Calculated properties

With PET-OMat-S+D3(BJ) (machine-learned potential), we obtain for MnO2 (P42nm) (under biaxial strain of +1% in the (001) plane) an E_strained − E_unstrained of 2.080 meV per atom and a direction-averaged in-plane stress σip (positive for tension) of 3.423 GPa.

Calculations on RbOs2O6 (Fd-3m) (under biaxial strain of -1.5% in the (001) plane) with DFT (PBEsol) yield a ρ of 7.276 g cm⁻³, an average nearest-neighbor distance of 2.034 Å, a minimum first-shell distance around O of 1.896 Å, a longest center-to-vertex distance in the O coordination polyhedron of 1.910 Å and a lattice strain perpendicular to the (001) planes of 1.226 %.

With revTPSS, we obtain for Ni2PF (P3m1) a near-Fermi-level density of states (DOS, window half-width ≈ 0.2 eV) of 0.622 states/eV per atom and an average electron speed at the Fermi level of 1.887 10⁵ m/s.

With DFT (PBE), we obtain for WMoN2 (P-6m2) (+2% biaxial strain in the (0001) plane) a cell length a of 2.930 Å, a cell length c of 5.695 Å, a ρ of 12.07 g cm⁻³, an average nearest-neighbor distance of 2.196 Å, a minimum first-shell distance around W of 2.181 Å and a longest center-to-vertex distance in the W coordination polyhedron of 2.181 Å.

Calculations on LiHTaNbO6 (R3) with PW91 yield a volume per atom of 9.9 A^3/atom.

Calculations on LuNi2B2C (I4/mmm) (+2.4% biaxial strain in the (110) plane) with DFT (PBEsol) yield a volume per atom of 10.6 A^3/atom.

Calculations on SiPN3 (Amm2) with DFT-LDA yield a formation enthalpy of -1.12 eV/atom.

Calculations on AlOCl (Pmmn) (-1% [100] uniaxial strain) with PBE+D3(BJ) yield a longest center-to-vertex distance in the O coordination polyhedron of 1.983 Å and an average strain perpendicular to the loading direction of 0.241 %.

Calculations on akimotoite (MgSiO3) (under biaxial strain of -3% in the (0001) plane) with DFT (r2SCAN) yield a lattice strain perpendicular to the (0001) planes of 1.374 %.

With DFT (PBEsol), we obtain for a sheet of GeTe (+1% biaxial strain in its plane) a lowest Γ-point phonon frequency excluding acoustic modes (imaginary reported as negative) of 55.57 cm⁻¹.

With DFT (PBE), we obtain for Pb2ZrSnO6 (Pmm2) (under biaxial strain of -0.5% in the (001) plane) a conduction-band effective mass of 0.48 mₑ.

Calculations on SiGe (Amm2) (+2.4% biaxial strain in the (100) plane) with PET-MAD-S 1.6 (machine-learned potential) yield a volume per atom of 22.2 A^3/atom.

Calculations on LaFe2Si2 (I4/mmm) with DFT (PBE) yield a ρλ product along [001] of 9.046 10⁻¹⁶ Ω m².

Calculations on ordered K0.5Na0.5Cl (P-3m1) (+1.5% (0001) biaxial strain, out-of-plane dimension fixed) with DFT (PBE) yield a directionally averaged hole effective mass (harmonic mean) of 1.614 mₑ, an E_strained − E_unstrained of 1.192 meV per atom and a direction-averaged in-plane stress σip (positive for tension) of 0.641 GPa.

With MACE-MPA-0+D3(BJ) (machine-learned potential), we obtain for BaSrOSe (P4/mmm) a B0 of 48 GPa.

With DFT (PBEsol), we obtain for VNb2CN2 (C2) a formation enthalpy of -0.97 eV/atom.

With DFT (PBE), we obtain for TiSiC2 (P3m1) a lowest Γ-point phonon frequency excluding acoustic modes (imaginary reported as negative) of 95.02 cm⁻¹.

Calculations on RuCuAl (P3m1) (at 9 GPa) with DFT (r2SCAN) yield a cell length a of 2.693 Å, a cell length c of 6.080 Å, a ρ of 8.335 g cm⁻³, an average nearest-neighbor distance of 2.518 Å and an average nearest-neighbor distance at the 12-coordinate Ru site of 2.634 Å.

With DFT (PBEsol), we obtain for BaTaO3 (P63/mmc) a near-Fermi-level density of states (DOS, window half-width ≈ 0.4 eV) of 0.224 states/eV per atom.

Calculations on Pb2ZrHfSe6 (Cm) with DFT (PBEsol) yield a ρ of 6.179 g cm⁻³, an average nearest-neighbor distance of 2.589 Å, a lattice parameter b of 9.350 Å, a cell length c of 5.263 Å, a conventional-cell β of 98.64 ° and an average nearest-neighbor distance at the 4-coordinate Hf site of 2.572 Å.

With DFT (PBE), we obtain for Ba2FeTaO6 (P4/mmm) (remark: not the ground state) a volume per atom of 13.9 A^3/atom.

Calculations on CaMgSi (Pnma) with DFT (r2SCAN) (remark: without LO-TO splitting) yield a highest phonon wavenumber at q = 0 (without LO–TO splitting) of 301 cm⁻¹.

With rVV10, we obtain for GeSe (P63mc) a volume per atom of 29.8 A^3/atom. Measurements on GeSe (Pnma) find a volume of 22.91 Å³/atom (diffraction).

Calculations on TaTi2C2Si (P3m1) (applied [1-100]–[11-20] shear of +3%) with DFT (r2SCAN) yield an E_strained − E_unstrained of 4.029 meV per atom and a shear stress component of 3.570 GPa.